DFT results

Task: estimate the SCAN result for tetragonal ordered Hf₀.₅Ti₀.₅N (space group P4/mmm, no. 123) (under 2 GPa pressure).
Answer: volume 10.5 Å³ per atom

Task: estimate the r2SCAN meta-GGA result for monoclinic Ta₄Ru₂N₃ (space group C2/m, no. 12) (ε_biax = -0.75% in the (001) plane).
Answer: lattice constant a 5.149 Å, lattice constant b 9.122 Å, lattice constant c 4.856 Å, density 14.10 g/cm³, mean distance to the nearest neighbour 2.106 Å and shortest distance from Ru to its first shell of neighbours 2.160 Å

Q: What does DFT (PBE) give for orthorhombic GeZnSSe (space group Pmm2, no. 25)?
A: The energy of formation is -0.36 eV per atom.

Q: What does r2SCAN meta-GGA give for cubic NdGa₃ (space group Pm3̄m, no. 221)?
A: The density of states within about 0.4 eV of the Fermi level is 0.764 states/eV per atom and the largest spin moment on one atom is 3.102 μB.

Task: estimate the PET-OMat-S (machine-learned potential) result for orthorhombic RuFe (space group Cmmm, no. 65) (under 12 GPa pressure).
Answer: volume 12.5 Å³ per atom

Q: What does DFT (PBE) give for β-Ge₃N₄ (space group P6₃/m, no. 176) (-2% [0001] uniaxial strain)?
A: The calculated smallest direct gap is 1.894 eV.

Task: estimate the DFT (PBEsol) result for tetragonal PtCu₃Al₄ (space group P4/mmm, no. 123) (ε_biax = -1.5% in the (001) plane).
Answer: lattice constant a 3.046 Å, lattice constant c 11.50 Å, density 7.680 g/cm³, mean distance to the nearest neighbour 2.577 Å, shortest distance from Pt to its first shell of neighbours 2.627 Å and longest distance from Pt to its first shell of neighbours 3.046 Å

Q: What does DFT (PBEsol) give for rhombohedral TiNbCN (space group R3m, no. 160) ([11̄00]–[0001] shear strain: +1.12%)?
A: The density of states within about 0.2 eV of the Fermi level is 0.352 states/eV per atom.

Task: estimate the BLYP result for NiRh4Al5 (space group P4/m).
Answer: density of states within about 0.2 eV of the Fermi level 0.410 states/eV per atom

Task: estimate the DFT-LDA result for trigonal ZrSnS₃Te (space group P3m1, no. 156) (ε_biax = -1.5% in the (0001) plane).
Answer: volume 23.0 Å³ per atom

Task: estimate the r2SCAN meta-GGA result for a 2D slab of PdTa₂Te₅.
Answer: work function 4.76 eV

Task: estimate the AM05 result for cubic K₂TlIn (space group F4̄3m, no. 216).
Answer: volume 31.8 Å³ per atom

Task: estimate the DFT (PBEsol) result for tetragonal Ni₂Si (space group I4/mmm, no. 139) (in the Pt₂Si lattice).
Answer: lowest optical phonon at the zone centre (negative if imaginary) 119.0 cm⁻¹

Q: What does HSE06 hybrid DFT give for orthorhombic ordered Hf₀.₅Ti₀.₅O₂ (space group Pmmn, no. 59) (in the HfZrO₄ lattice)?
A: The calculated smallest direct gap is 3.584 eV.

Task: estimate the DFT (PBE) result for tetragonal Hf₂ZrNb₂N₅ (space group I4mm, no. 107) (ε_biax = +1.6% in the (100) plane) (remark: doubtful).
Answer: energy relative to the unstrained cell 9.130 meV/atom

Task: estimate the r2SCAN meta-GGA result for a sheet of InGaSe2 (+0.75% biaxial strain in its plane).
Answer: energy relative to the unstrained cell 0.846 meV/atom and mean in-plane stress, positive in tension 0.614 N/m

Task: estimate the DFT (PBEsol) result for trigonal TiSi₂C₃ (space group P3m1, no. 156) (under 10 GPa pressure).
Answer: volume 10.2 Å³ per atom

Q: What does DFT (PBE) give for orthorhombic Cu₃TaSe₂S₂ (space group Cmm2, no. 35)?
A: The energy of formation is -0.58 eV per atom.

Q: What does PET-MAD-S 1.6 (machine-learned potential) give for orthorhombic Pb₂SnSe₃ (space group Immm, no. 71) (remark: without LO-TO splitting)?
A: The top optical phonon is 126 cm⁻¹.

Q: What does DFT (PBE) give for hexagonal Fe₆GaSb (space group P6̄m2, no. 187) (ferromagnetic (0001) planes stacked antiferromagnetically)?
A: The net moment is 0.03 μB per atom.

Task: estimate the DFT (PBE) result for monoclinic MnFe₂Ni₃ (space group P2/m, no. 10) (ε_biax = +3% in the (001) plane).
Answer: volume 12.1 Å³ per atom

Q: What does PBE+D3 give for Hg2NaAlAs2 (space group Ibam)?
A: The volume is 24.3 Å³ per atom.

Q: What does DFT (PBE) give for cubic NbRu₂Al (space group Fm3̄m, no. 225) (under 4.5 GPa pressure)?
A: The calculated band gap is 0.00 eV.

Q: What does r2SCAN meta-GGA give for tetragonal NaLaHfSnO₆ (space group I4̄, no. 82) (+1.6% [110] uniaxial strain)?
A: The calculated band gap is 4.73 eV.

Q: What does DFT (PBE) give for TaW5N6 (space group Cm)?
A: The lattice constant a is 7.644 Å, the lattice constant b is 2.883 Å, the lattice constant c is 11.56 Å, the density is 15.71 g/cm³, the mean distance to the nearest neighbour is 2.191 Å and the β of the conventional cell is 100.6 °.

Task: estimate the PBE+D3(BJ) result for α-Bi₂SeO₅.
Answer: mean electron mass 0.64 electron masses

Task: estimate the DFT (PBE) result for orthorhombic BaCoSO (space group Cmcm, no. 63) (ε_biax = -2% in the (100) plane) (remark: doubtful).
Answer: spin polarisation near the Fermi level -87.39 %

Task: estimate the DFT-LDA result for cubic AlCNi₃ (space group Pm3̄m, no. 221) (ε_biax = -2.25% in the (001) plane).
Answer: volume 9.8 Å³ per atom

Task: estimate the DFT (PBE) result for orthorhombic InAl₂N₃ (space group Cmc2₁, no. 36) (ε_biax = +1% in the (001) plane).
Answer: hole mass (harmonic mean over directions) 0.570 m_e, energy relative to the unstrained cell 2.638 meV/atom and mean in-plane stress, positive in tension 3.543 GPa

Task: estimate the DFT (PBEsol) result for hexagonal MnSe (space group P6₃/mmc, no. 194) (+3.6% (112̄0) biaxial strain, out-of-plane dimension fixed) (remark: not the ground state).
Answer: net moment 2.10 μB per atom

Task: estimate the PBE+D4 result for β-InSe (under 2 GPa pressure).
Answer: calculated band gap 0.46 eV
When InSe (P63/mmc) is measured, the band gap is 1.34 eV (as the energy of the lowest free exciton, at 17 K, by optical absorption, on a single crystal).

Q: What does r2SCAN meta-GGA give for potarite (PdHg) (space group P4/mmm, no. 123)?
A: The bulk modulus is 130 GPa.